Calculations on C12Cl8N4S2 [C2/m] with rVV10 yield an energy of formation of 0.19 eV/atom.

Calculations on PbClI [Pnma] with r2SCAN+rVV10 yield an energy of formation of -1.23 eV/atom.

With DFT (r2SCAN), we obtain for Zr2Ti2CN3 [R3m] (+1.2% uniaxial strain along [0001]) a mean transverse strain of -0.300 %.

With DFT (LDA), we obtain for Hf2FeMg [P4/mmm] a volume of 18.0 Å³/atom.

With MS-B86bl, we obtain for MgIr2CoC [P4/mmm] a density of states within about 0.2 eV of the Fermi level of 0.309 states/eV per atom, a spin polarisation near the Fermi level of -45.92 % and a largest spin moment on one atom of 1.517 μB.

With rSCAN, we obtain for NbWMo6 [P4/mmm] a density of states within about 0.2 eV of the Fermi level of 0.491 states/eV per atom.

With MACE-MPA-0 (machine-learned potential), we obtain for TaRh3 [P6_3/mmc] a volume of 14.8 Å³/atom. In the lab, TaRh3 (Pm-3m) shows a volume of 14.38 Å³/atom (diffraction).

Calculations on MgCdZn2O4 [I-42m] with MACE-MPA-0 (machine-learned potential) yield an elastic constant C44 of 52.42 GPa, a Poisson's ratio (Hill average) of 0.360, a longitudinal speed of sound in a polycrystal of 5.445 km/s, a transverse speed of sound in a polycrystal of 2.549 km/s and an elastic Debye temperature of 360.0 K.

With hybrid DFT (HSE06), we obtain for Mg4Pt2Ag [R-3m] (-0.8% biaxial strain in the (0001) plane) a density of states within about 0.2 eV of the Fermi level of 0.281 states/eV per atom.

With DFT (r2SCAN), we obtain for Mg2Hg3Zn2Te7 [R3m] (-1.5% biaxial strain in the (10-10) plane) a strain normal to the (10-10) plane of 1.457 %.

Calculations on laitakarite (Bi4Se3) (+2.4% uniaxial strain along [0001]) with rVV10 yield an energy relative to the unstrained cell of 1.612 meV/atom and a uniaxial stress, positive in tension of 0.670 GPa.

With DFT (PBEsol), we obtain for MgGeTl2In2O8 [Cm] (remark: doubtful) a mean electron mass of 1.36 m_e.

With MACE-MPA-0 (machine-learned potential), we obtain for V2MoCoIr2Si3 [Amm2] an energy of formation of -0.58 eV/atom.

With DFT (r2SCAN), we obtain for Co2InAg3Ru4 [Amm2] a density of 10.47 g/cm³, a mean distance to the nearest neighbour of 2.659 Å, a lattice constant a of 3.985 Å, a lattice constant b of 3.984 Å, a lattice constant c of 19.19 Å and a mean distance from the Ru site to its 13 nearest neighbours of 2.787 Å.

Calculations on C6H10O3 [P3_2] with PET-OMat-S+D3(BJ) (machine-learned potential) yield a lowest optical phonon at the zone centre (negative if imaginary) of -33.39 cm⁻¹.

Calculations on rock-salt CdS [Fm-3m] (+2.4% biaxial strain in the (111) plane) with hybrid DFT (HSE06) yield a theoretical band gap of 1.15 eV. Experimentally, unstrained CdS (P63mc) has a band gap of 2.53 eV (298 K).

Calculations on Zr3CuP [Cmcm] with hybrid DFT (HSE06) yield a volume of 19.6 Å³/atom.

With DFT (r2SCAN), we obtain for NbMo [Pm-3m] (-3% uniaxial strain along [110]) a density of states within about 0.2 eV of the Fermi level of 0.561 states/eV per atom, a mean Fermi velocity of 8.526 10⁵ m/s, an energy relative to the unstrained cell of 10.03 meV/atom and a uniaxial stress, positive in tension of -6.029 GPa.

With DFT (PBEsol), we obtain for hexagonal close-packed Ru a volume of 13.3 Å³/atom. In the lab, it shows a volume of 13.55 Å³/atom (diffraction).

Calculations on Zr3Ga5 [Pmmm] (on the lattice of Ti3Ga5) with DFT (r2SCAN) yield a density of states within about 0.2 eV of the Fermi level of 0.362 states/eV per atom.

Calculations on ordered TiTa1.5Nb1.5 [Immm] with SG4 yield a density of states within about 0.2 eV of the Fermi level of 1.579 states/eV per atom.

Calculations on ordered InP0.6Sb0.4 [Imm2] (+4.5% biaxial strain in the (001) plane, other dimensions held) with DFT (PBEsol) yield a theoretical band gap of 0.00 eV.

With DFT (PBEsol), we obtain for L10 FeNi [P4/mmm] (+2.4% uniaxial strain along [001]) a volume of 10.8 Å³/atom. Measurements on unstrained FeNi (P4/mmm) find a volume of 11.49 Å³/atom (diffraction).

With DFT (r2SCAN), we obtain for Rb3KBe2Pb2 [Pm] a mean distance from the Be site to its 2 nearest neighbours of 2.420 Å.

With DFT (LDA), we obtain for Ta2AlC [P6_3/mmc] (at 15 GPa) a theoretical band gap of 0.00 eV. In the lab, Ta2AlC (211 MAX phase, P63/mmc) at ambient pressure shows a band gap of 0 eV (a metal, no gap).

Calculations on Ag2AsOF5 [Imm2] with AM05 yield a volume of 17.8 Å³/atom.

Calculations on C10H10Br2N2Pd [C2/m] (-2% biaxial strain in the (100) plane) with r2SCAN+rVV10 yield a volume of 11.6 Å³/atom.

Calculations on La2Ir4GaPb3 [P-4m2] with SevenNet-0 (machine-learned potential) (remark: doubtful: it relaxed to a cell whose proportions differ from the given one's by over 8%; without LO-TO splitting) yield a top optical phonon of 164 cm-1.

Calculations on ScZrBi [I4/mmm] (-4.5% biaxial strain in the (110) plane) with vdW-DF2 yield a density of states within about 0.2 eV of the Fermi level of 1.195 states/eV per atom, an energy relative to the unstrained cell of 47.32 meV/atom and a mean in-plane stress, positive in tension of -6.968 GPa.

With HSE06+D3(BJ), we obtain for CI3F [Pnma] (at 3 GPa) a theoretical band gap of 2.60 eV.

With AK13, we obtain for MgZn5S4Se2 [P3m1] a theoretical smallest direct gap of 3.062 eV.

With DFT (PBEsol), we obtain for SrPbHf2O6 [Pmma] (Pmma order with 67% unlike pairs) (remark: doubtful: two programs disagree under PBEsol) a mean electron mass of 0.83 m_e.